Computed values

With PBEsol, we obtain for 1.5 µm of GaP, doped to 5e15 cm⁻³ an energy above the parent binary compounds of 0.0 meV per atom. Calculations on Hf2Te (C2/m) with r2SCAN yield an average volume per atom of 24.1 Å³/atom. With HSE06, we obtain for La2BiO4Cl (#123) a computed E_gap of 3.07 eV. Calculations on the (010) surface of Gd2Ru2Al (Cmce) with RPBE yield a ΔE_N (RPBE) of -0.61 eV. With r2SCAN, we obtain for YNi2As2 (#129) an average volume per atom of 15.9 Å³/atom. Experiment gives CuGaO2 (R-3m) a volume of 11.32 Å³/atom (diffraction). With r2SCAN, we obtain for delafossite CuGaO2 (R-3m) an average volume per atom of 10.9 Å³/atom. Calculations on K2MoO4 (#62) with r2SCAN yield a net spin moment of 0.00 μ_B/atom. Calculations on Li2ZnSiO4 (#31) with r2SCAN yield a net spin moment of 0.00 μ_B/atom. With r2SCAN+rVV10, we obtain for InAsO4 (#141) a net spin moment of 0.00 μ_B/atom. Experiment gives LaNbO4 (C2/c) a density of 5.906 g/cm³ (monoclinic, powder, X-ray density, XRD unit cell). Calculations on fergusonite LaNbO4 (C2/c) with r2SCAN+rVV10 yield a density of 5.94 g/cm^3, an energy above the convex hull of competing phases of -84 meV per atom and a cohesive energy of 7.20 eV atom⁻¹. With r2SCAN, we obtain for Pt5Si2 (#140) a computed E_gap of 0.00 eV. With r2SCAN, we obtain for (Al, Si)-codoped GeO2 (10^15.3 and 10^17.8 cm⁻³, respectively) grown at 950 °C, an anion share of 1 and a hydrogen partial pressure of 10^0 bar (remark: hydrogen from H2 or its compound with the anion, whichever gives it the lower chemical potential) an EF (T = 300 K) of 0.257 eV, an acceptor binding energy of 0.112 eV, a log₁₀ of the concentration of compensating charges in cm⁻³ of 12.62, a log₁₀ solid solubility (cm⁻³) of 20.38 and a dopant supersaturation of -0.184 eV. With PET-MAD, by classical dynamics, we obtain for Cu2ZrGeS4 (C2/m) (element: Cu, temperature: 600, vacancies: 0) a Cu diffusion activation energy Ea (defect-free crystal, universal MLIP MD) of 0.30 eV. With r2SCAN, we obtain for tin in silicon (001) strained by +1% and exposed to bromine at Δμ = 0 eV a clearing chemical potential of -1.09 eV and a distance in chemical potential to a phase boundary of 1.1 eV. Calculations on YOBr (R-3m) with r2SCAN yield a net spin moment of 0.00 μ_B/atom. Calculations on Pb2CuI5 (P3m1) with r2SCAN+rVV10 yield a net spin moment of 0.00 μ_B/atom. Calculations on a H_i center in LaCrGe3 (#194) with PBE yield a single-atom hydrogen binding energy in the host of -0.74 eV, a relaxation volume Ω_rel of an interstitial hydrogen atom of 2.5 Å^3 and a net cell magnetic moment change ΔM for one added H atom of -0.72 μ_B. Calculations on ThHfTe2F4 (#99) with r2SCAN+D4 yield an average volume per atom of 20.3 Å³/atom. Calculations on Rb3Ba5Au10Sn2 (#166) with PBE yield a density of 7.17 g/cm^3, an energy above the convex hull of competing phases of 18 meV per atom, a cohesive energy of 3.04 eV atom⁻¹ and a DOS(EF) of 0.56 per eV per atom. Measurements on Cs3Sb2Br9 (P-3m1) find a volume of 37.80 Å³/atom (diffraction). With r2SCAN+rVV10, we obtain for Cs3Sb2Br9 (#164) an average volume per atom of 36.7 Å³/atom. Calculations on a (11-2)-oriented PdPtIn surface (#12) with r2SCAN yield a WF of 4.71 eV. With r2SCAN, we obtain for a (001)-oriented Pt11Zn5 surface (#10) a surface energy per unit area of 1.40 J m⁻². With r2SCAN, we obtain for MgNiP (#62) an average volume per atom of 13.4 Å³/atom. With PBE, we obtain for HfTa (#221) an average volume per atom of 20.1 Å³/atom.